Task: estimate the PBE0 result for rhombohedral ScGa<sub>2</sub>AlSe<sub>6</sub> [#146].
Answer: computed minimum direct band gap 2.338 eV

Q: What does DFT (PBEsol) give for tetragonal Zn<sub>3</sub>Ge<sub>2</sub> [#127] (external pressure of 4 GPa)?
A: The average DOS within approximately ±0.2 eV of the Fermi level is 0.367 states/eV per atom.

Q: What does DFT (r2SCAN) give for elpasolite Cs2KInF6 [Fm-3m]?
A: The computed minimum direct band gap is 6.287 eV.

Task: estimate the DFT (PBE) result for orthorhombic Ag<sub>3</sub>Zn<sub>3</sub>Ge<sub>2</sub> [#25] ((001) plane strained biaxially by +1.6%).
Answer: mean atomic volume 17 Å³ per atom

Task: estimate the DFT (r2SCAN) result for orthorhombic HfZrO<sub>4</sub> [#18].
Answer: computed minimum direct band gap 4.939 eV

When CuGaO2 (R-3m) is measured, the volume is 11.32 Å³/atom (diffraction).
Task: estimate the DFT-LDA result for CuGaO2 [R3m].
Answer: mean atomic volume 12 Å³ per atom

Q: What does DFT (PBEsol) give for CoCuAl [Imma] (at 4 GPa)?
A: The average DOS within approximately ±0.2 eV of the Fermi level is 0.596 states/eV per atom, the spin polarisation near the Fermi level is -29.37 % and the largest atomic spin magnetic moment is 0.989 μ_B.

Task: estimate the hybrid DFT (HSE06) result for tetragonal Pb<sub>2</sub>ZrTiO<sub>6</sub> [#99].
Answer: computed minimum direct band gap 3.962 eV

Task: estimate the PET-OMat-S (machine-learned potential) result for tetragonal CaNi<sub>2</sub>Si<sub>2</sub> [#139].
Answer: mean atomic volume 15 Å³ per atom

Q: What does DFT-LDA give for LiGe3P3 [Pmc21]?
A: The mean atomic volume is 19 Å³ per atom.

Q: What does HSE06@PBE give for rhombohedral TeSO<sub>6</sub> [#148] (external pressure of 1.5 GPa)?
A: The computed bandgap energy is 2.9 eV.

Q: What does DFT (r2SCAN) give for RuCoAl2 [P4/mmm]?
A: The E<sub>form</sub> is -0.6 eV atom⁻¹.

Task: estimate the SevenNet-l3i5 (machine-learned potential) result for rhombohedral CdInAlO<sub>4</sub> [#160] ((0001) plane strained biaxially by +0.75%).
Answer: strain-induced change in total energy 0.936 meV atom⁻¹ and average in-plane stress (σ<sub>xx</sub> + σ<sub>yy</sub>)/2 (tensile > 0) 1.552 GPa

Q: What does MACE-MPA-0 (machine-learned potential) give for tetragonal SrCdO₂ [P4/mmm]?
A: The mean atomic volume is 16 Å³ per atom.

Q: What does DFT (PBE) give for MnAl6 [Cmcm] (+1.5% biaxial strain in the (001) plane)?
A: The mean atomic volume is 16 Å³ per atom.

Task: estimate the DFT (r2SCAN) result for monoclinic GeMgO<sub>2</sub> [#11] (same cell size and shape as SnMgO<sub>2</sub>).
Answer: computed bandgap energy 2.4 eV

Q: What does PET-OMat-S (machine-learned potential) give for tetragonal SnSi<sub>5</sub> [#119] (same cell size and shape as GeSi<sub>5</sub>) (remark: without LO-TO splitting)?
A: The top zone-centre optical mode is 516 cm-1.

Task: estimate the DFT (PBE) result for marcasite FeS2 [Pnnm] (-0.8% uniaxial strain along [001]).
Answer: strain-induced change in total energy 0.753 meV atom⁻¹ and uniaxial stress (+ tensile, − compressive) -2.194 GPa

Task: estimate the SevenNet-l3i5 (machine-learned potential) result for tetragonal IrPt<sub>2</sub>NiGe<sub>2</sub> [#115].
Answer: lowest zone-center optical phonon frequency (negative if imaginary) 33.58 cm-1

Q: What does DFT (PBEsol) give for tetragonal BaAl<sub>2</sub>ZrO<sub>6</sub> [#121]?
A: The E<sub>form</sub> is -3.0 eV atom⁻¹.

Q: What does DFT (r2SCAN) give for SrAu5 [P6/mmm]?
A: The average DOS within approximately ±0.2 eV of the Fermi level is 0.328 states/eV per atom.

Task: estimate the revPBE+D3(BJ) result for tetragonal Cd<sub>5</sub>Se<sub>4</sub>Te [#119].
Answer: compression modulus 48 GPa

Q: What does DFT (PBE) give for a 2D sheet of CuI (+3% in-plane uniaxial strain perpendicular to the shortest lattice vector, other dimensions fixed)?
A: The computed bandgap energy is 2.0 eV.

Task: estimate the DFT (PBEsol) result for tetragonal ZrVN<sub>2</sub> [#123].
Answer: E<sub>form</sub> -1.4 eV atom⁻¹